Compound; Space group; System; Functional; Result; measured
ZnTi(BO3)2; No. 148; -; r2SCAN+rVV10; static dielectric constant 18; -
GeIBr; Pmmn; -; rev-vdW-DF2; magnetic moment 0.0 μB/atom; -
AgTaOCl4; No. 12; -; HSE06; computed least direct gap 3.33 eV; -
CsHBr2; Cmce; -; HSE06; computed least direct gap 5.85 eV; -
Na4Zr3S14; No. 15; -; r2SCAN+rVV10; "change of the mean refractive index with pressure 63.38 10⁻³ per GPa; largest acousto-optic figure of merit for longitudinal sound 131.61 10⁻¹⁵ s³/kg; largest Brillouin figure n⁷p²/ρv 2804 10⁻⁹ m² s/kg"; -
PtInAl; No. 166; pH: 7; a Pourbaix diagram (r2SCAN, with tabulated energies of ions and oxides); "driving force to decompose in water at pH 7 and 1.23 V 3.94 eV per atom; share of its atoms other than O and H that dissolve or leave as gas at pH 7 and 1.23 V 0.0 %; volume of the solids with oxygen that it turns into at pH 7 and 1.23 V, over its own 1.9"; -
RbNa(BH4)2; R-3m; -; r2SCAN+rVV10; magnetic moment 0.0 μB/atom; -
ordered Ga0.5Al0.5Cl2; No. 52; -; HSE06; computed least direct gap 5.48 eV; -
ThMn2Al2Si; Cmmm; -; r2SCAN; "density 6.81 g/cm³; cohesive energy 4.46 eV/atom; states at Fermi level 0.573 per eV per atom"; -
Cu3AlSn; P-6m2; -; PBEsol; magnetic moment 0.0 μB/atom; -
KNO3; No. 59; -; r2SCAN; "electronic permittivity 2.32; lowest optical vibration at Γ -18 cm⁻¹; highest vibration at Γ, with the longitudinal shift 1474 cm⁻¹"; -
Li2Pb2Te3; Pnma; -; r2SCAN+rVV10; magnetic moment 0.0 μB/atom; -
Cs2ZrF6; No. 164; -; r2SCAN, harmonic; "lowest optical phonon at Γ (negative if imaginary) by r2SCAN 57 cm⁻¹; highest phonon at Γ without the LO shift by r2SCAN 568 cm⁻¹; lowest phonon among the waves that double the cell (negative if imaginary) by r2SCAN 41 cm⁻¹; most imaginary phonon (negative, or 0 if there is none) by r2SCAN 0 cm⁻¹; top of the phonon spectrum by r2SCAN 569 cm⁻¹; mean phonon frequency by r2SCAN 204 cm⁻¹"; -
P3H12IBr2; R-3c; -; r2SCAN+rVV10; volume 17 Å³/atom; -
AgBr; No. 63; -; vdW-DF-cx; volume 22 Å³/atom; AgBr (Fm-3m): volume 24.04 Å³/atom (diffraction)
ZnThN2; No. 194; -; r2SCAN; "density 7.40 g/cm³; energy above competing phases -36 meV/atom; cohesive energy 5.37 eV/atom"; -
YbRh2P2; No. 139; -; PBEsol; resistivity at 300 K 20 μΩ cm; -
CsLiCdSe2; No. 119; -; an optimally tuned hybrid (PBE-based); "tuned share of exact exchange at short range 34.4 %; spread of the Wannier function that it's tuned on 2.75 Å²"; -
PdNb2Se6; No. 12; -; r2SCAN+rVV10; computed band gap 0.0 eV; -
RbLi2AcF6; No. 123; temperature: 300; PET-MAD, anharmonic (SCPH), static frequency at 300 K, on a structure that the potential relaxed and DFT didn't; static frequency of the lowest optical mode at Γ at 300 K by SCPH in a learned potential 68 cm⁻¹; -
Li2Pt2B; No. 127; -; r2SCAN; "share of sunlight that a flat surface absorbs 55 %; plasmonic quality −ε1/ε2 at 633 nm 0.00; reflectance at 633 nm 26 %; transmittance of daylight through a film 10 nm thick 52 %"; -
TlAsTe2; R-3m; -; HSE06+D3; formation energy -0.1 eV/atom; -
BaMgBi2; No. 139; -; r2SCAN; "density 6.93 g/cm³; energy above competing phases 9 meV/atom; cohesive energy 2.88 eV/atom; states at Fermi level 0.17 per eV per atom"; -
ThMg2Ge2; No. 164; -; r2SCAN+rVV10; "density 5.92 g/cm³; energy above competing phases -20 meV/atom; cohesive energy 4.21 eV/atom"; -